monoclinic ordered SrHf0.5Zr0.5O3 (P2_1/c), ε_biax = +0.8% in the (001) plane / PBE / volume 14.2 Å^3/atom
monoclinic ordered AgIn0.5Ga0.5O2 (C2/m) / r2SCAN+D3(BJ)-ATM / volume 13.2 Å^3/atom
Cd5S3SeTe (Imm2), at 8 GPa / PET-MAD-S 1.6 (machine-learned potential) / volume 24.7 Å^3/atom
chalcopyrite silver gallium sulfide, initial structure: I-42d / WC / volume 21.2 Å^3/atom; vs observed: volume = 21.15 Å³/atom (diffraction)
hexagonal Mo2N3W (P6_3/mmc), at 5 GPa / PBEsol / volume 9.7 Å^3/atom
orthorhombic CN2Ti3 (Immm), ε_biax = -1.6% in the (001) plane / PBE / volume 9.6 Å^3/atom
tetragonal Al3AsSb2 (P-4m2), +2.25% strain applied along the [001] axis / PET-OMat-S (machine-learned potential) / volume 28.1 Å^3/atom
TaNbMo2S8 (Pm) / r2SCAN+D3(BJ) / volume 18.5 Å^3/atom
hexagonal zirconium nitride (P6_3/mmc), ε_biax = -1% in the (0001) plane / PBE / volume 12.0 Å^3/atom; vs observed: unstrained ZrN (Fm-3m): volume = 11.99 Å³/atom (diffraction)
tetragonal AlInO3 (I4/mcm) / SevenNet-0+D3(BJ) (machine-learned potential) / volume 10.2 Å^3/atom
orthorhombic bismuth antimonate (Cmmm), +1.6% strain applied along the [010] axis / TPSS / volume 14.7 Å^3/atom; vs observed: unstrained BiSbO4 (C2/c): volume = 12.86 Å³/atom (293 K, diffraction)
tetragonal ordered CuIn0.5Al0.5Se2 (I-4), -3% strain applied along the [100] axis / PBEsol / volume 22.5 Å^3/atom
orthorhombic CuInS (Cmme) / PBE / volume 28.7 Å^3/atom
fcc indium / r2SCAN / volume 26.3 Å^3/atom; vs observed: In (I4/mmm): volume = 26.02 Å³/atom (diffraction)
monoclinic ordered MgGe0.5Si0.5N2 (Pc), +0.75% strain applied along the [001] axis / SevenNet-l3i5 (machine-learned potential) / volume 11.5 Å^3/atom
monoclinic Cr3STi3 (Cm), ε_biax = +0.8% in the (010) plane / PET-MAD-S 1.6 (machine-learned potential) / volume 14.1 Å^3/atom
zinc-blende aluminum phosphide (F-43m), +0.75% strain applied along the [001] axis / GFN1-xTB (tight binding) / volume 21.5 Å^3/atom
GaAlO3 (R-3), at 1.5 GPa / PET-OMat-S (machine-learned potential) / volume 9.3 Å^3/atom
hexagonal ordered W0.5Mo0.5STe (P-6m2) / rev-vdW-DF2 / volume 21.5 Å^3/atom
monoclinic C3Nb4Ta2 (C2/m), C2/m-type order, 44% pairs of dissimilar atoms / r2SCAN / volume 14.0 Å^3/atom
monoclinic ordered Bi2S0.5Se0.5Te2 (C2/m), at 4 GPa / LDA / volume 28.8 Å^3/atom
orthorhombic AgCo (Amm2) / EAM (force field) / volume 14.3 Å^3/atom
wurtzite SiGe (P63mc) / r2SCAN / volume 21.3 Å^3/atom
tetragonal Au2S4SnZn (I-42m) / LDA+U / volume 21.4 Å^3/atom